Q: What does PBEsol give for thallium tetrafluoroaluminate (No. 123) (ε_[001] = +3%, uniaxial)?
A: The volume is 14.3 Å³/atom.
Experimentally, unstrained TlAlF4 (P4/mmm) has a volume of 14.36 Å³/atom (diffraction).

Task: estimate the SevenNet-0 (machine-learned potential) result for InGaN2 (P63mc) (at 8 GPa).
Answer: volume 12.4 Å³/atom